Calculated properties

formula, symmetry, system, method, remark, result, measured
Hg₄Se₃Te, "P3m1, no. 156", "Ag substituting for Hg (site 1 of 4), 1 in 16", DFT (r2SCAN), -, lattice constant a 4.408 Å; lattice constant c 14.61 Å; mean distance from the doped site to its 4 nearest neighbours 2.694 Å; change in volume per atom -1.044 %, -
CuAlTi2O6, R3, -, DFT (PBE), -, lattice constant a 5.054 Å; lattice constant c 13.63 Å; density 4.664 g/cm³; mean distance to the nearest neighbour 1.909 Å; mean distance from Ti to its 6 nearest neighbours 2.005 Å, -
wurtzite AlAs, -, -, DFT (LDA), -, lattice constant a 3.976 Å; lattice constant c 6.538 Å; density 3.781 g/cm³; mean distance to the nearest neighbour 2.438 Å; shortest distance between two atoms 2.438 Å, "AlAs (cubic, F-43m): density 3.76 g/cm³ (300 K)"
GePt₂SiTi₂, "P4̄m2, no. 115", "As substituting for Ge, 1 in 4", DFT (PBE), -, lattice constant a 4.200 Å; lattice constant c 5.953 Å; mean distance from the doped site to its 4 nearest neighbours 2.610 Å; change in volume per atom 0.245 %, -
Ni4MnCu3, I4/mmm, -, DFT (PBE), -, lattice constant a 5.127 Å; lattice constant c 7.015 Å, -
Ga4TeSe3, P3m1, -, PBE+D3(BJ), -, lattice constant a 3.861 Å; lattice constant c 15.99 Å, -
hexagonal diamond Si, "P6₃/mmc, no. 194", "substitutional Ga, 25% Ga", DFT (PBEsol), -, lattice constant a 3.798 Å; lattice constant c 6.699 Å, -
AlInPSb, "R3m, no. 160", -, DFT (PBEsol), -, lattice constant a 4.211 Å; lattice constant c 21.07 Å, -
MgZnTe2, P3m1, "P substituting for Te (next to 3 Mg and 1 Zn), 1 in 18", DFT (PBEsol), -, lattice constant a 4.367 Å; lattice constant c 7.281 Å; mean distance from the doped site to its 4 nearest neighbours 2.421 Å; change in volume per atom -1.871 %, -
NbNiSi, "F4̄3m, no. 216", -, DFT (LDA), -, lattice constant a 5.568 Å; density 6.914 g/cm³; mean distance to the nearest neighbour 2.411 Å; shortest distance between two atoms 2.411 Å, -
O₅TiW, "Pmn2₁, no. 31", -, DFT (r2SCAN), -, lattice constant a 3.775 Å; lattice constant b 3.894 Å; lattice constant c 12.53 Å; density 5.620 g/cm³; mean distance to the nearest neighbour 1.795 Å; shortest distance between two atoms 1.684 Å, -
rock-salt NiO, -, -, DFT (PBEsol), doubtful, lattice constant a 4.094 Å, a = 4.177 Å (rock-salt)
Fe₂Ta, "P6₃/mmc, no. 194", "Mn substituting for Ta, 1 in 12", DFT (PBE), -, lattice constant a 4.785 Å; lattice constant c 7.818 Å; mean distance from the doped site to its 16 nearest neighbours 2.816 Å; change in volume per atom -0.381 %, -
AlCu₂InO₄, "P2/m, no. 10", "As substituting for O (next to 2 Al, 1 Cu and 1 In), 6.25% As", DFT (LDA), -, lattice constant a 5.395 Å; lattice constant b 3.066 Å; lattice constant c 6.100 Å; mean distance from the doped site to its 4 nearest neighbours 2.488 Å; change in volume per atom 2.805 %, -
AlAsIn₃Sb₃, "Pmmm, no. 47", "Cd substituting for In (site 2 of 2), 8.33% Cd", DFT (PBE), -, lattice constant a 4.051 Å; lattice constant b 5.908 Å; lattice constant c 8.854 Å; mean distance from the doped site to its 6 nearest neighbours 3.059 Å; change in volume per atom -0.111 %, -
O₉Pb₃Ti₂Zr, "Cm, no. 8", -, DFT (PBEsol), -, lattice constant a 10.10 Å; lattice constant b 5.605 Å; lattice constant c 6.971 Å, -
CdZnO2, Pmm2, "In substituting for Cd, under +1% of biaxial strain in the (100) plane (on the ordered crystal's own axes), 10% In", DFT (PBE), -, lattice constant a 3.376 Å; lattice constant b 3.458 Å; lattice constant c 5.018 Å; mean distance from the doped site to its 4 nearest neighbours 2.115 Å; change in volume per atom 0.235 %, -
Ga₈SSe₃Te₄, "P3m1, no. 156", "Zn substituting for Ga (site 7 of 8), 12.5% Zn", PBE+D3(BJ), -, lattice constant a 3.909 Å; change in volume per atom -1.421 %, -
In₂SSe, "P6̄m2, no. 187", "Zn substituting for In (next to 1 In and 3 S), 25% Zn", PBE+D3(BJ), -, lattice constant a 3.933 Å; lattice constant c 15.54 Å; mean distance from the doped site to its 4 nearest neighbours 2.410 Å; change in volume per atom -5.335 %, -
Si₂Ta, "P3₂12, no. 153", "Al substituting for Si, 1 in 18", DFT (r2SCAN), -, lattice constant a 4.789 Å; lattice constant c 6.582 Å; mean distance from the doped site to its 14 nearest neighbours 2.855 Å; change in volume per atom 0.684 %, -
α-O₃W, "P4/nmm, no. 129", -, DFT (PBE), -, lattice constant a 5.343 Å; lattice constant c 4.015 Å, "a = 5.303, c = 3.935 Å (diffraction)"
molybdenite (MoS₂), "P6₃/mmc, no. 194", "Br substituting for S, under +0.75% of biaxial strain in the (0001) plane, 1 in 16", PBE+D3(BJ), -, lattice constant a 3.173 Å; lattice constant c 12.16 Å; mean distance from the doped site to its 3 nearest neighbours 2.628 Å; change in volume per atom 0.807 %, -
B1 CSi, -, -, DFT (PBE), -, lattice constant a 4.055 Å; density 3.995 g/cm³; mean distance to the nearest neighbour 2.027 Å; shortest distance between two atoms 2.027 Å, "CSi (hexagonal, P63mc): density 3.17 g/cm³ (single crystal)"
GaInP₂, "Pm, no. 6", -, DFT (PBEsol), -, lattice constant a 6.934 Å; lattice constant b 3.997 Å; lattice constant c 9.817 Å, -
szomolnokite (FeH₂O₅S), -, -, DFT (PBEsol), not the ground state, lattice constant a 6.800 Å; lattice constant b 7.799 Å; lattice constant c 7.581 Å, "a = 7.086, b = 7.55 Å (295 K, synchrotron powder X-ray diffraction, on the paper's own axes)"
S₂Sn, "Fd3̄m, no. 227", "Al substituting for Sn, 12.5% Al", DFT (PBEsol), -, lattice constant a 10.25 Å; mean distance from the doped site to its 6 nearest neighbours 2.441 Å; change in volume per atom -2.839 %, -
chalcopyrite ZnGeP2, I-42d, -, DFT (PBE), -, lattice constant a 5.500 Å; lattice constant c 10.84 Å; density 4.049 g/cm³; mean distance to the nearest neighbour 2.365 Å; shortest distance between two atoms 2.360 Å, "a = 5.465, c = 10.708 Å (chalcopyrite, single crystal), density 4.152 g/cm³ (chalcopyrite, X-ray)"
AlAs₃Ga₂, "P3m1, no. 156", -, DFT (PBE), -, lattice constant a 4.072 Å; lattice constant c 9.962 Å; density 4.541 g/cm³; mean distance to the nearest neighbour 2.489 Å; shortest distance between two atoms 2.483 Å, -
Pt5Cu3Al2, C2/m, "Co substituting for Pt (next to 6 Cu and 6 Pt), 1 in 15", DFT (PBEsol), -, lattice constant a 4.790 Å; lattice constant b 13.81 Å; lattice constant c 4.438 Å; mean distance from the doped site to its 12 nearest neighbours 2.632 Å; change in volume per atom -1.116 %, -
CCrS, "Pmn2₁, no. 31", -, DFT (PBEsol), -, lattice constant a 2.889 Å; lattice constant b 5.221 Å; lattice constant c 4.272 Å; density 4.950 g/cm³; mean distance to the nearest neighbour 1.799 Å; shortest distance between two atoms 1.716 Å, -
LiCrRu2, Fm-3m, "Ir substituting for Ru, 1 in 16", DFT (PBE), -, lattice constant a 5.828 Å; mean distance from the doped site to its 8 nearest neighbours 2.535 Å; change in volume per atom 0.137 %, -
SSb₄Te₅, "P1, no. 1", "Cl substituting for Te (site 3 of 5), 1 in 15", PBE+D3(BJ), -, lattice constant a 4.246 Å; lattice constant b 7.305 Å; lattice constant c 10.06 Å; mean distance from the doped site to its 3 nearest neighbours 2.930 Å; change in volume per atom -0.216 %, -